DFT results

compound  symmetry  system  theory  remark  net moment [μB per atom]  measured
orthorhombic Fe₄O₅  Cmcm  -  OFR2  not the ground state  2.0  -
trigonal Ru₄IrCo  P3m1  -2.4% uniaxial strain along [11-20], other dimensions held  LDA  -  0.2  -
tetragonal Gd₂Pt₅Si₂  P4/mmm  -  optB86b-vdW+U  -  1.6  -
monoclinic CmS₂  P2₁/m  -  PBEsol+D4  -  0.0  -
tetragonal Fe₆PtNi  I4/mmm  -  AM05  -  2.0  -
rhombohedral CoPd₅  R32  -  r2SCAN  -  0.6  -
Nb4Mn4Ni4Tl3Ga  P-43m  -  PBEsol  not the ground state  0.4  -
tetragonal GdMn₂Si₂  I4/mmm  +0.8% biaxial strain in the (001) plane  r2SCAN  -  2.4  unstrained GdMn2Si2 (tetragonal ThCr2Si2-type, I4/mmm): saturation moment per atom 0.9 μB (5 K, vibrating sample magnetometry)